DFT results

According to PBEsol, Ti3MoCN3 in R3m has a lowest optical phonon at the zone centre (negative if imaginary) of 127.2 cm⁻¹.
According to MACE-MPA-0 (machine-learned potential), TaPt2 in I4/mmm has a bulk modulus of 261 GPa.
According to PBEsol, MnIn in P6/mmm (-2% uniaxial strain along [11-20]) (remark: without LO-TO splitting) has a top optical phonon of 264 cm⁻¹.
According to PET-OMat-S (machine-learned potential), Pt3Cu2 in R-3m (at p = 4 GPa) (remark: without LO-TO splitting) has a top optical phonon of 244 cm⁻¹.
At the HISS+SOC level, K2Ca2SbBi in P4mm shows a theoretical smallest direct gap of 1.602 eV, a shear modulus (Hill average) of 9.72 GPa, a Young's modulus (Hill average) of 24.84 GPa, an elastic constant C11 of 38.91 GPa, an elastic constant C12 of 2.93 GPa and an elastic constant C13 of 13.23 GPa.
Experimentally, CdTe (F-43m) at ambient pressure has a thermal conductivity of 7.5 W/(m K) (300 K). According to PBEsol, wurtzite CdTe in P63mc (at p = 2 GPa) (remark: doubtful: two programs disagree under PBEsol) has a lattice thermal conductivity along the c axis at 300 K of 4.074 W/(m K).
According to PBEsol, SrZnInGa2 in C2 has a volume of 21.7 Å³ per atom.
According to MACE-MPA-0 (machine-learned potential), MgYZn2Pb in I-4m2 has an energy of formation of -0.22 eV per atom.
At the CAM-B3LYP+SOC level, AgCuCdSiTe4 in I-4 (+1% (110) biaxial strain) shows a volume of 30.7 Å³ per atom.
According to r2SCAN, Sr2AgMg in Amm2 has an energy of formation of -0.14 eV per atom.
According to HSE06, In2AlBAs4 in Amm2 (at p = 4 GPa) has a theoretical band gap of 0.33 eV.
At the HSE06 level, Ga2AlAsSb2 in P3m1 shows a volume of 27.1 Å³ per atom.
At the rMS-RPBEl level, NbW in Cmmm shows a volume of 16.6 Å³ per atom.
At the SevenNet-0 (machine-learned potential) level, YGa3N4 in Pmm2 shows an energy of formation of -0.65 eV per atom.
At the PET-OMat-S (machine-learned potential) level, CdSnO3 in R-3c (remark: without LO-TO splitting) shows a top optical phonon of 664 cm⁻¹.
According to PBEsol, GeHf2C3 in P3m1 (remark: doubtful) has a mean electron mass of 0.57 electron masses.
At the PET-MAD-S 1.6 (machine-learned potential) level, Ga7P2As2Sb3 in I-4m2 shows an energy of formation of -0.33 eV per atom.
At the PET-OMat-S (machine-learned potential) level, ZrNbSn2Sb2 in P4mm shows a lowest optical phonon at the zone centre (negative if imaginary) of 77.75 cm⁻¹.
According to LDA, Ga3Sb3Te4Se2 in P-1 has a volume of 26.4 Å³ per atom.
According to r2SCAN-L, rock-salt ScS in Fm-3m (+2.4% uniaxial strain along [110]) has a density of states within about 0.2 eV of the Fermi level of 0.547 states/eV per atom, a mean Fermi velocity of 6.908 10⁵ m/s, an energy relative to the unstrained cell of 3.726 meV/atom and a uniaxial stress, positive in tension of 2.803 GPa.
According to rVV10, GaAlN2 in P4/nmm (at 8 GPa) has a volume of 9.0 Å³ per atom.
At the PBEsol level, Cs2AgF3 in Immm (remark: doubtful) shows a hole mass (harmonic mean over directions) of 4.737 m_e.
At the HISS level, FePd2Cu in P4/mmm (+1.5% uniaxial strain along [001]) (remark: doubtful: it relaxed to a cell whose proportions differ from the given one's by over 8%) shows a density of states within about 0.2 eV of the Fermi level of 0.201 states/eV per atom, a spin polarisation near the Fermi level of -9.37 %, a largest spin moment on one atom of 3.639 μB and a uniaxial stress, positive in tension of 3.904 GPa.
According to PBEsol, BaMgO2 in P4/nmm has a mean electron mass of 0.51 electron masses.